Simulation summary

VTiTaC3 (space group I4mm) / r2SCAN meta-GGA / density of states within about 0.2 eV of the Fermi level 0.424 states/eV per atom
Pb2HfNbO6 (space group P4/mmm), uniaxial [001] strain of +1% / DFT (PBEsol) / mean transverse strain -0.235 %
Li2BiAsO6 (space group P4/m) / DFT-LDA / formation energy -1.4 eV/atom
cubic Laves phase CaPd2, external pressure of 6 GPa / AM05 / density of states within about 0.2 eV of the Fermi level 0.571 states/eV per atom
CoSb2Te4, sheet / DFT (PBEsol) / density of states within about 0.2 eV of the Fermi level 0.487 states/eV per atom / spin polarisation near the Fermi level 53.15 % / largest spin moment on one atom 0.900 μB
HgZnGaP2 (space group P2/m) / DFT (PBE) / mean distance from the P site to its 5 nearest neighbours 2.524 Å
ScInSi2O7 (space group C2), biaxially strained by -2% in the (001) plane / DFT (PBEsol) / energy relative to the unstrained cell 6.953 meV/atom / mean in-plane stress, positive in tension -4.550 GPa
manganese(II) selenide (space group P63/mmc), uniaxial [0001] strain of +0.5% / DFT (PBEsol) / lowest optical phonon at the zone centre (negative if imaginary) 98.66 cm⁻¹
ordered HgS0.5Se0.5 (space group P3m1), biaxially strained by -1% in the (0001) plane / WC / energy relative to the unstrained cell 1.361 meV/atom / mean in-plane stress, positive in tension -0.792 GPa
copper zinc tin selenide (space group I-42m), biaxially strained by +2.4% in the (001) plane / PET-OMat-S+D3(BJ) (machine-learned potential) / energy relative to the unstrained cell 4.910 meV/atom / mean in-plane stress, positive in tension 1.401 GPa
cesium hexaiodostannate(IV) (space group Fm-3m), biaxially strained by +0.5% in the (110) plane / PBE+D3 / volume 48 Å³/atom [measured: unstrained Cs2SnI6 (Fm-3m): volume 43.67 Å³/atom (293 K, diffraction)]
ordered Na0.5Li0.5Ta0.5Nb0.5O3 (space group R3) / DFT (PBE) / formation energy -2.6 eV/atom
CdMnSSe (space group P3m1), spins alternating (0001) planes / vdW-DF-C09 (remark: doubtful: it includes the strain energy of another functional's geometry) / energy relative to the ferromagnetic start -17.34 meV per Mn atom
orthorhombic LaFeO3 (space group Pnma) / PET-OMat-S (machine-learned potential) (remark: not the ground state) / volume 13 Å³/atom [measured: volume 12.11 Å³/atom (diffraction)]
Pt3Ni5Ge3Si5 (space group Pm), biaxially strained by +1.5% in the (001) plane / DFT (PBEsol) / density of states within about 0.4 eV of the Fermi level 0.295 states/eV per atom / energy relative to the unstrained cell 4.635 meV/atom / mean in-plane stress, positive in tension 3.679 GPa
PbSi6C5Ge2 (space group R3m) / DFT (PBEsol) / volume 14 Å³/atom
LiScS2 (space group P3m1), at the lattice parameters of LiGaS2 / PBE0 / calculated smallest direct gap 4.168 eV
rock-salt CsBr (space group Fm-3m) / GW (G₀W₀@PBE) / calculated smallest direct gap 6.797 eV [measured: CsBr (Pm-3m): band gap 7.5 eV (mean value)]
Zr2TiO6 (space group I4/mmm) / r2SCAN meta-GGA / formation energy -3.5 eV/atom
MgZn5O6 (space group Cm), uniaxial [001] strain of +1.2% / rigid-ion Morse (force field) / volume 12 Å³/atom
L12 TaRh3 (space group Pm-3m) / MACE-MPA-0 (machine-learned potential) / bulk modulus 283 GPa
Fe6PtPd5 (space group P4/mmm) / r2SCAN meta-GGA / magnetic moment 1.7 μB/atom
InBN2 (space group Cm) / r2SCAN meta-GGA / formation energy 0.0 eV/atom
Nb4Mn5Ni3 (space group P-6m2) / DFT (PBE) / magnetic moment 0.0 μB/atom